DFT results

With r2SCAN, we obtain for V4AgS8 (space group I-4m2) a formation energy from the elements of -0.89 eV per atom.
Calculations on iodine incorporated on the tellurium sublattice (I(Te)) (site 2 of 2) in Ge6SSe3Te2 (space group #156) (1/6 substitution) with HSE06 yield a calculated width of the largest electronic gap close to EF of 0.662 eV and a calculated E_LUMO − E_HOMO of 0.000 eV.
Calculations on the (100) facet of AgF2 (space group #140) (8.3 Å thick film) with HISS+SOC yield a conduction band minimum below the vacuum level of 7.50 eV.
With HSE06, we obtain for CaMgCu2P2 (space group P-3m1) (remark: doubtful: it includes the strain energy of another functional's geometry) a formation energy from the elements of -0.73 eV per atom.
Calculations on Ti4GeSi (space group #124) with N12 yield a DOS near EF (about ±0.4 eV) of 0.757 states/eV per atom.
Calculations on a neutral aluminum-on-gallium antisite (Al(Ga)) (site 1 of 3) in Ga3Al4P2As5 (space group #160) (cell size N_atoms = 56) with HISS yield a calculated width of the largest electronic gap close to EF of 1.989 eV and a calculated E_LUMO − E_HOMO of 1.989 eV.
With r2SCAN, we obtain for a neutral vacancy on the iridium sublattice (V(Ir)) (next to 12 Ir) in Ir7Zn (space group #225) (32-atom host supercell, Zn-rich regime) (remark: doubtful) a defect formation enthalpy ΔHf of 2.85 eV.
With WC, we obtain for a neutral Se vacancy (next to 5 Ca and 1 Sc) in CaScSe2 (space group P4/nmm) (32-atom cell, from the pure elements) (remark: doubtful: it includes the strain energy of another functional's geometry) a defect formation enthalpy ΔHf of 4.56 eV.
Calculations on a neutral vacancy on the silicon sublattice (V(Si)) (site 2 of 4) in W3Ti5Si8 (space group #25) (cell size N_atoms = 32) with r2SCAN+D3(BJ) yield a DOS near EF (about ±0.4 eV) of 0.566 states/eV per atom.
With r2SCAN, we obtain for the (100) facet of Ta2NbGe2 (space group #127) (3.4 Å thick film) a DOS near EF (about ±0.2 eV) of 0.941 states/eV per atom.
Calculations on a neutral hydrogen interstitial (H(i)) in Sc5Ge3 (space group #69) (32-atom host supercell, Ge-rich regime) with HSE06 (remark: doubtful: it includes the strain energy of another functional's geometry) yield a defect formation enthalpy ΔHf of -1.02 eV.
Calculations on a sheet of Sn2PtS6 (space group C2/m) (2 layers) with HSE06+D3 yield a calculated minimum direct energy gap of 2.705 eV.
Calculations on ZrRh (space group #63) with optPBE-vdW yield a volume of 18.4 Å^3/atom. Measurements on ZrRh (Pm-3m) find a volume of 17.24 Å³/atom (diffraction).
Calculations on the (001) surface of Rb2TcBr2I4 (space group C2/m) (12.6 Å film) with HSE06 yield a DOS near EF (about ±0.2 eV) of 0.501 states/eV per atom.
With HSE06, we obtain for a neutral Ta vacancy in TiTaAl2 (space group P4/mmm) (32-atom cell) a DOS near EF (about ±0.4 eV) of 0.463 states/eV per atom.
With r2SCAN, we obtain for a neutral Ta vacancy in TaPd5Zn4 (space group P4/mmm) (40-atom cell, from the pure elements) a defect formation enthalpy ΔHf of 1.87 eV.